First-principles data

As2SSe2 (#166), biaxially strained by +3% in the (0001) plane, cell otherwise fixed by rVV10 (remark: without LO-TO splitting) → highest Γ-point phonon frequency 231 1/cm
Y2Ag2Ga (#65) by r²SCAN → lowest zone-center optical phonon frequency (negative if imaginary) 60.23 1/cm
CaCu4In (#216) by r²SCAN → cell parameter a 7.186 Å, crystallographic density D_x 7.322 g cm⁻³, average nearest-neighbor distance ⟨d_NN⟩ 2.677 Å, distance from copper to the closest atom in its first coordination shell 2.525 Å, longest Cu bond length in the first coordination shell 2.556 Å
Ta2Cu (#69) by PET-OMat-S (machine-learned potential) → formation energy 0.1 eV atom⁻¹
Hf2MoC3 (#164) by HSE06 → calculated energy gap 0.0 eV
Hf2Pd3Ag (#99) by BEEF-vdW → D(E) averaged from about 0.2 eV below to about 0.2 eV above E_F 0.392 states/eV per atom, isotropic shear modulus μ (Hill approximation) 56.19 GPa, Hill Young's modulus E_H 148.7 GPa, second-order elastic constant C11 185.3 GPa, second-order elastic constant C12 134.6 GPa, second-order elastic constant C13 99.66 GPa
CaZnC2N4 (#166), (2,2) superlattice by PBEsol → formation energy -0.5 eV atom⁻¹
Ti3Pt2NiGa3 (#189) by PET-OMat-S (machine-learned potential) → isotropic shear modulus μ (Hill approximation) 68.15 GPa, Hill Young's modulus E_H 176.8 GPa, second-order elastic constant C11 253.1 GPa, second-order elastic constant C12 107.3 GPa, second-order elastic constant C13 118.3 GPa, second-order elastic constant C33 154.4 GPa
ordered Cd0.6Zn0.4Se0.4Te0.6 (#160) by MACE-MPA-0+D3(BJ) (machine-learned potential) → lowest zone-center optical phonon frequency (negative if imaginary) 20.23 1/cm
ordered Zr0.5Ti0.5Se1.5S1.5 (#6) by PET-OMAD-S+D3(BJ) (machine-learned potential) → formation energy -1.1 eV atom⁻¹
Sc2Zr2Si3GeAs4 (Fmm2) by r²SCAN → crystallographic density D_x 5.463 g cm⁻³, average nearest-neighbor distance ⟨d_NN⟩ 2.675 Å, cell parameter a 7.258 Å, unit-cell parameter b 7.265 Å, c lattice constant 16.81 Å, mean nearest-neighbour (NN) distance of germanium for a coordination number of 8 2.740 Å
ZnCd2SeTe2 (#156) by PBEsol → volume per atom 30 Å3/atom
Cu2SnSb (R-3m) by PBEsol → crystallographic density D_x 8.034 g cm⁻³, average nearest-neighbor distance ⟨d_NN⟩ 2.671 Å, cell parameter a 4.021 Å, c lattice constant 16.27 Å, avg. NN distance at the Cu site (6 neighbors) 2.690 Å
CsCl-type CoHf by PBEsol → volume per atom 15 Å3/atom [expt.: volume = 15.84 Å³/atom (diffraction)]
hexagonal MnCoGe, uniaxial [11-20] strain of +3% by r²SCAN → lowest zone-center optical phonon frequency (negative if imaginary) -73.98 1/cm
Y4Te3SeS3 (C2) by PBEsol → formation energy -1.7 eV atom⁻¹